Calculated properties

Task: estimate the PBE0 result for C [Fd-3m] (at 6 GPa).
Answer: calculated energy gap 6.54 eV
In the lab, C (diamond, Fd-3m) at ambient pressure shows a band gap of 5.4 eV (300 K).

Q: What does PBE give for PrMn3As2 [P6/mmm]?
A: The mean atomic volume is 16.4 A^3/atom.

Task: estimate the PBE result for Heusler MnCo2Sb.
Answer: mean atomic volume 13.6 A^3/atom

Task: estimate the PBEsol result for Sr2NbPbO6 [P4/mmm].
Answer: mean atomic volume 14.6 A^3/atom

Q: What does PET-OMAD-S (machine-learned potential) give for ordered Mg0.4Zn0.6O [Imm2] ((001) in-plane biaxial strain of -0.75%)?
A: The mean atomic volume is 11.8 A^3/atom.

Q: What does r2SCAN give for SrCaAsI [Pmm2]?
A: The mean atomic volume is 44.7 A^3/atom.

Task: estimate the r2SCAN result for Nb3VO8 [Cmmm] (-1.2% uniaxial strain parallel to [001]).
Answer: total magnetic moment per atom 0.33 μB/atom

Task: estimate the PBEsol result for 6H-ZnSe (initially P63mc).
Answer: mean atomic volume 22.4 A^3/atom
Measurements on ZnSe (F-43m) find a volume of 22.55 Å³/atom (diffraction).

Task: estimate the PET-OMat-S (machine-learned potential) result for Na6InAuS4 [R-3].
Answer: E_f -0.78 eV atom⁻¹

Q: What does LAK give for ordered Si0.5Sn0.25Ge0.25 [P-4m2]?
A: The E_f is 0.15 eV atom⁻¹.

Task: estimate the PBE+U result for Cs2V2O3F2 [C2/m].
Answer: E_f -2.56 eV atom⁻¹

Task: estimate the LAK result for a sheet of MoW3Se8 (+2% biaxial strain in its plane).
Answer: VBM depth below vacuum 5.43 eV

Task: estimate the r2SCAN result for Ge3C [P2/m].
Answer: smallest first-neighbour distance of carbon 1.510 angstrom and longest C–X distance (X = first-shell neighbor) 1.510 angstrom

Q: What does PBEsol give for ZrTa2Nb3N6 [C2/m]?
A: The mean atomic volume is 10.8 A^3/atom.

Q: What does r2SCAN give for SrGe2Si2 [P-3m1]?
A: The min. optical phonon freq. at Γ (imag. as negative) is 108.8 cm^-1.

Task: estimate the PBEsol result for WTiNb2O8 [Pm] (+0.5% uniaxial strain parallel to [001]).
Answer: average DOS within approximately ±0.4 eV of the Fermi level 0.471 states/eV per atom, energy relative to the unstrained structure 0.101 meV atom⁻¹ and uniaxial stress (+ tensile, − compressive) 0.705 GPa

Q: What does PBEsol give for BiFeS3 [R3m] (at 4 GPa)?
A: The a-axis lattice constant is 6.364 angstrom, the c is 7.637 angstrom, the ρ is 6.714 g/cc, the ⟨dNN⟩ is 2.278 angstrom, the smallest first-neighbour distance of iron is 2.188 angstrom and the longest Fe–X distance (X = first-shell neighbor) is 2.334 angstrom.

Task: estimate the r2SCAN result for RhO2 [Fm-3m].
Answer: average DOS within approximately ±0.2 eV of the Fermi level 0.449 states/eV per atom and Fermi velocity averaged over the Fermi surface 4.645 10⁵ m/s

Q: What does r2SCAN give for PbSi4 [R3m]?
A: The mean atomic volume is 23.7 A^3/atom.

Q: What does PBE give for ordered Si0.5Ge0.5 [Pmma]?
A: The a-axis lattice constant is 3.956 angstrom, the unit-cell parameter b is 3.962 angstrom, the c is 5.597 angstrom, the ρ is 3.812 g/cc, the ⟨dNN⟩ is 2.405 angstrom and the smallest first-neighbour distance of germanium is 2.424 angstrom.

Q: What does MACE-MPA-0 (machine-learned potential) give for W2Al [P42/mnm]?
A: The min. optical phonon freq. at Γ (imag. as negative) is 24.44 cm^-1.

Q: What does PBE give for ordered Ga0.5Al0.5Sb0.75As0.25 [Cm] (remark: doubtful: the gap is so narrow that the bands may be inverted)?
A: The conduction-band effective mass is 0.04 m_e.

Task: estimate the PBEsol result for rutile VO2 [P42/mnm] (+3% uniaxial strain along [100], other dimensions held).
Answer: ⟨dNN⟩ 1.914 angstrom, smallest first-neighbour distance of vanadium 1.914 angstrom and longest V–X distance (X = first-shell neighbor) 1.956 angstrom

Task: estimate the PBEsol result for ordered InGa0.5Al0.5Se3 [Cm].
Answer: conduction-band effective mass 0.23 m_e